r²SCAN+SOC run on Pd2Au2Zn [Fmmm] finished: cell volume per atom = 15.5 Å^3/atom
DFT (r2SCAN) run on Y8Cu3Au3Zn2 [I4/mmm] finished: average DOS within approximately ±0.4 eV of the Fermi level = 0.610 states/eV per atom, ΔE_mix vs. P4/mmm Y4Au3Zn and P4/mmm Y4Cu3Zn = -0.675 meV/atom
hybrid DFT (HSE06) run on Cu3AsS4 [P-43m], Bi_{As} defect, 1 in 4 (remark: doubtful: it includes the strain energy of another functional's geometry) finished: ΔE_sub = 0.31 eV
hybrid DFT (HSE06) run on Ga2ZnMg5 [P63/mmc], Ca_{Mg} defect (4-fold site), 1 in 30 finished: ΔE_sub = -0.25 eV
DFT-PBEsol run on SrHOI [P63mc] finished: computed electronic band gap = 3.50 eV
hybrid DFT (HSE06) run on NbIr8 [I4/mmm], (110) surface, 5.8 Å film finished: average DOS within approximately ±0.2 eV of the Fermi level = 0.837 states/eV per atom
DFT-PBEsol run on ZrHf6C3N4 [C2/m], Va_{Hf}[0] defect (next to 6 C), 42-atom cell finished: average DOS within approximately ±0.4 eV of the Fermi level = 0.279 states/eV per atom
DFT (LDA) run on CdPb5S3Se3 [Pmm2], Cd_{i}[0] defect, 24-atom cell finished: computed gap between the highest occupied and lowest unoccupied levels = 0.000 eV
MACE-MPA-0 (machine-learned potential) run on Sr2Bi2O2S3 [C2/m] (remark: without LO-TO splitting) finished: highest Γ-point phonon frequency = 577 cm⁻¹
HSE06+D3(BJ) run on GaIn5Se6 [P3m1], Pb_{In} defect (site 2 of 5), 1 in 20 (remark: doubtful: it includes the strain energy of another functional's geometry) finished: ΔE_sub = 1.68 eV
hybrid DFT (HSE06) run on Ru4TiGe3(100) [I4/mmm], 6.4 Å film finished: computed electronic band gap = 0.00 eV
DFT (r2SCAN) run on Sn2In3Mg(010) [Cmmm], 21.4 Å film finished: nearest-neighbor distance averaged over all atoms = 3.176 Å, slab thickness d between the centres of the outermost atoms = 19.00 Å, shortest interatomic distance = 3.071 Å
PET-OMat-S (machine-learned potential) run on Pb3Zn2S5 [Cm], neutral S vacancy (site 1 of 5), 30-atom cell, from the pure elements finished: formation energy = 2.77 eV
hybrid DFT (HSE06) run on PaO2 [Fm-3m] finished: average DOS within approximately ±0.4 eV of the Fermi level = 0.498 states/eV per atom
DFT-PBEsol run on CdO, film with its surfaces parallel to the (10-10) planes, about 13 Å thick finished: VBM depth below vacuum = 5.68 eV
r²SCAN+SOC run on NbW2Mo5 [I4/mmm], neutral Mo vacancy (next to 2 Mo, 2 Nb and 4 W), 32-atom cell, from the pure elements (remark: doubtful: it includes the strain energy of another functional's geometry) finished: formation energy = 3.61 eV
PET-OMat-S (machine-learned potential) run on Mo2Ti2C3 [R-3m], N_{C} defect (next to 6 Ti), 1 in 12 finished: ΔE_sub = -2.08 eV
DFT-PBEsol run on PbMgS2 [R-3m] finished: cell volume per atom = 21.5 Å^3/atom
hybrid DFT (HSE06) run on KF(110) [Pm-3m], 11.2 Å film finished: VBM depth below vacuum = 6.83 eV [measured: KF (Fm-3m): ionisation energy 10.44 eV (photoelectric threshold)]
hybrid DFT (HSE06) run on VTi2Si6(001) [C222], 6.5 Å film finished: average DOS within approximately ±0.2 eV of the Fermi level = 0.661 states/eV per atom
DFT-PBEsol run on Ag2Au8Sc(100) [C2/m], 14.3 Å film finished: work function = 4.49 eV
PET-OMat-S (machine-learned potential) run on SrSi2-type BaSi2(001), 5.0 Å film finished: surface energy σ = 0.53 J m⁻²
MACE-MPA-0 (machine-learned potential) run on D019 Co3W finished: cell volume per atom = 11.6 Å^3/atom [measured: volume 11.69 Å³/atom (diffraction)]
DFT (r2SCAN) run on β-CaB4O7, Sb_{Ca} defect, 1 in 4 finished: ΔE_sub = 7.97 eV